1. B2 CoAl (#221), uniaxially strained by +4.5% along [111], zero transverse strain: EAM (force field) strain energy 19.95 meV/atom, uniaxial normal stress (compression negative) 11.97 GPa
2. PbBr2 (#62), uniaxial [100] strain of -2%: rev-vdW-DF2 strain energy 1.009 meV/atom, uniaxial normal stress (compression negative) -0.398 GPa
3. AlB2N3 (#187): PBE+D3(BJ) a-axis lattice constant 2.702 angstrom, c lattice constant 20.29 angstrom, theoretical density 2.347 g/cm^3, mean nearest-neighbour (NN) spacing 1.592 angstrom
4. ZrSnS4, two-dimensional crystal, strained +1% along both in-plane axes: LDA strain energy 1.558 meV/atom, mean in-plane stress (σ_xx + σ_yy)/2 (negative in compression) 0.827 N/m
5. PbTiI6 (#146): LDA (remark: doubtful) average electron effective mass 2.65 mₑ
6. BPO4 (#5): MS2 (remark: doubtful: it includes the strain energy of another functional's geometry) energy difference ΔE with respect to the P3121 ordered configuration 235.1 meV/atom
7. Cd3Cu5 (Pmm2), on the lattice of Cd3Zn5: PBEsol mean nearest-neighbour (NN) spacing 2.675 angstrom, ⟨d⟩ from the Cu site to its 12 NNs 2.870 angstrom
8. C5Si3 (#156): PBEsol mean atomic volume 9.1 A^3/atom
9. α-quartz GeO2: PBEsol (remark: without LO-TO splitting) highest optical phonon frequency at Γ 903 cm^-1; vs experiment: highest zone-centre phonon = 960 cm⁻¹ (Raman)
10. BaGeO3 (#38): AM05 average electron effective mass 0.25 mₑ
11. Pt2Si (I4/mmm): PBE mean atomic volume 15.9 A^3/atom; vs experiment: volume = 15.49 Å³/atom (diffraction)
12. Be2Zn2STe3 (#8): PET-OMAD-S (machine-learned potential) E_form -0.48 eV per atom
13. Pt2Co21B6 (#225): PBEsol average DOS within approximately ±0.4 eV of the Fermi level 1.158 states/eV per atom, spin polarisation in the vicinity of the Fermi level -52.99 %, maximum local spin moment 1.715 μB
14. In5AlP6 (P3m1): RPBE+D3 computed electronic band gap 0.84 eV
15. CoAg (#10): MACE-MPA-0 (machine-learned potential) E_form 0.43 eV per atom
16. cubic perovskite YAlO3 (Pm-3m): LDA bulk modulus B 228 GPa; vs experiment: YAlO3 (GdFeO3-type perovskite, Pnma): bulk modulus = 192 GPa (isothermal, from high-pressure compression)
17. MnFePtNi (#65), 1.5 GPa: LDA spin polarisation in the vicinity of the Fermi level -3.52 %, maximum local spin moment 2.360 μB
18. antifluorite K2O, uniaxial [111] strain of +0.8%: PBEsol (remark: without LO-TO splitting) highest optical phonon frequency at Γ 208 cm^-1
19. GeGa2S4 (R-3m), at 8 GPa: r²SCAN+rVV10 average DOS within approximately ±0.2 eV of the Fermi level 0.147 states/eV per atom
20. VRuNb2O8 (#71), +2% (001) biaxial strain: PBEsol (remark: doubtful) distance from Ru to its farthest first-shell neighbor 2.068 angstrom, relative change in the (001) interplanar spacing -0.907 %
21. Pb2SSe (#166), under biaxial strain of +1.5% in the (0001) plane, other dimensions fixed: PET-MAD-S 1.6 (machine-learned potential) lowest Γ-point phonon frequency excluding acoustic modes (imaginary reported as negative) 31.03 cm^-1
22. CeTi2Ge2Sb (#99): PBE spin polarisation in the vicinity of the Fermi level 44.02 %, maximum local spin moment 0.661 μB
23. rock-salt PbS, uniaxial [001] strain of +0.8%: PW91 average electron effective mass 0.15 mₑ; vs experiment: PbS (Fm-3m): electron mass = 0.16 m_e (300 K, n-type, 1-17e17 cm-3, apparent Faraday mass assuming spherical energy surfaces, Faraday rotation)
24. PdCo2NiO4 (P2/m), -2.25% biaxial strain in the (100) plane, other dimensions held: CHGNet 0.3.0 (machine-learned potential) strain energy 17.19 meV/atom, average in-plane stress (σ_xx + σ_yy)/2 (tensile > 0) -12.98 GPa
25. SrAl2HfO6 (#155), 1.5 GPa: PBE computed direct band gap 3.718 eV
26. CdCl2 (R-3m), +2% uniaxial strain along [11-20], other dimensions held: HSE06@PBE computed electronic band gap 4.66 eV; vs experiment: unstrained CdCl2 (R-3m): band gap = 6.4 eV (single crystal, near-normal-incidence reflectance)
27. CuAu-ordered InGaSb2 (#115): PBE (remark: doubtful: the k-mesh, or the interpolation on it, may be too coarse) G_H 17.72 GPa, VRH Young's modulus 46.35 GPa, polycrystalline Poisson's ratio ν (Hill average) 0.308, estimated Vickers hardness (empirical correlation) 2.675 GPa, polycrystalline P-wave velocity 3.456 km/s, speed of sound (shear waves, polycrystal) 1.820 km/s
28. CaCdCl4, sheet, -3% uniaxial strain in its plane, at right angles to a shortest lattice vector: r2SCAN EA 3.73 eV
29. hexagonal Na3Sb: HSE06@PBE computed direct band gap 1.055 eV; vs experiment: band gap = 1.1 eV (hexagonal, Na3As type, n-type)
30. orthorhombic perovskite BaTiO3, uniaxial [001] strain of -1.5%: PET-OMat-S+D3(BJ) (machine-learned potential) strain energy 1.524 meV/atom, uniaxial normal stress (compression negative) -2.558 GPa
31. HfS2, two-dimensional crystal, uniaxial Δa/a_0 = +1%, with a the shortest lattice vector: PBE EA 5.07 eV
32. FeCo3 (#25): PBE net magnetic moment μ 1.77 μB/atom